{"compound": "monoclinic B1 S3 Y1", "space_group": "P21/c, No. 14", "method": "HSE06 hybrid DFT", "theoretical least direct gap [eV]": 2.99, "theoretical band gap with spin-orbit coupling [eV]": 2.86}
{"compound": "cubic Cs2 I6 Th1", "space_group": "Fm-3m, No. 225", "method": "HSE06 hybrid DFT", "theoretical least direct gap [eV]": 3.83, "theoretical band gap with spin-orbit coupling [eV]": 3.56, "theoretical least direct gap with spin-orbit coupling [eV]": 3.56}
{"compound": "tetragonal Cu2 Gd1 La3 O8", "space_group": "P4mm, No. 99", "method": "HSE06 hybrid DFT", "theoretical least direct gap [eV]": 2.61}
{"compound": "monoclinic Ba2 Ca1 Np1 O6", "space_group": "P21/c, No. 14", "method": "r2SCAN meta-GGA", "theoretical least direct gap [eV]": 2.26, "theoretical band gap with spin-orbit coupling [eV]": 1.92}
{"compound": "monoclinic Na2 O4 Pu1 Sr1", "space_group": "P2/m, No. 10", "method": "HSE06 hybrid DFT", "theoretical least direct gap [eV]": 3.44}
{"compound": "monoclinic La1 Sb3 Te6", "space_group": "P21/m, No. 11", "method": "HSE06 hybrid DFT", "theoretical least direct gap [eV]": 0.90, "theoretical band gap with spin-orbit coupling [eV]": 0.63, "theoretical least direct gap with spin-orbit coupling [eV]": 0.76}
{"compound": "monoclinic manganese(II) metaphosphate", "space_group": "C2/c, No. 15", "method": "HSE06 hybrid DFT", "theoretical least direct gap [eV]": 5.76}
{"compound": "tetragonal Bi1 Gd1 O8 V2", "space_group": "I-4m2, No. 119", "method": "HSE06 hybrid DFT", "theoretical least direct gap [eV]": 4.47, "theoretical band gap with spin-orbit coupling [eV]": 4.08, "measured": "Bi1 Gd1 O8 V2 (alloy, I41/amd): band gap 2.6 eV (diffuse reflectance)"}